First-principles data

SevenNet-0+D3(BJ) (machine-learned potential) gives KLiMn3O6 (space group C2, #5) a cell volume per atom of 12.3 Å³/atom. PBEsol gives AuCuSn2 (space group P-3m1) (-2.4% uniaxial strain along [0001]) a cell volume per atom of 20.1 Å³/atom. LDA gives Sr2HfZrO6 (space group I4/m, #87) a cell volume per atom of 13.3 Å³/atom. SevenNet-0 (machine-learned potential) gives Hg2Mg3S4Se (space group R3m, #160) a cell volume per atom of 25.3 Å³/atom. PBE gives M'-type yttrium orthotantalate a cell volume per atom of 12.6 Å³/atom. As measured, it has a volume of 12.25 Å³/atom (diffraction). PBEsol predicts that Au3CuSn4 (space group P2/m, #10) has a cell volume per atom of 21.5 Å³/atom. MACE-MPA-0 (machine-learned potential) predicts that KNaVF6 (space group F-43m, #216) (under biaxial strain of +1% in the (001) plane) has a cell volume per atom of 17.1 Å³/atom. revTPSS predicts that Li2ClF (space group P4/mmm) has a cell volume per atom of 12.9 Å³/atom. MACE-MPA-0 (machine-learned potential) gives TiO2(B) (space group C2/m) a cell volume per atom of 12.3 Å³/atom. In experiments on TiO2 (P42/mnm), the volume is 10.40 Å³/atom (diffraction). PET-OMat-S (machine-learned potential) predicts that NiSi (space group P63/mmc) has a cell volume per atom of 15.3 Å³/atom. Experiment gives NiSi (Pnma) a volume of 12.15 Å³/atom (diffraction). PBE predicts that Cu2ScGaO4 (space group P-3m1) has a cell volume per atom of 12.2 Å³/atom. non-SCC DFTB (tight binding) gives SiO2 (space group Cc) (+3% uniaxial strain along [010]) a cell volume per atom of 14.7 Å³/atom. In the lab, unstrained SiO2 (Cc) shows a volume of 14.65 Å³/atom (diffraction). CHGNet 0.3.0 (machine-learned potential) predicts that LaNiBN (space group P4/nmm, #129) has a cell volume per atom of 13.0 Å³/atom. In experiments on it, the volume is 13.29 Å³/atom (diffraction). r2SCAN predicts that MgCd2Se3 (space group P2_1, #4) (+1% uniaxial strain parallel to [010]) has a cell volume per atom of 28.1 Å³/atom. r2SCAN predicts that RuSi2 (space group Fm-3m) has a cell volume per atom of 14.9 Å³/atom. MACE-MPA-0 (machine-learned potential) gives InGaN2 (space group P-4m2, #115) a cell volume per atom of 13.7 Å³/atom.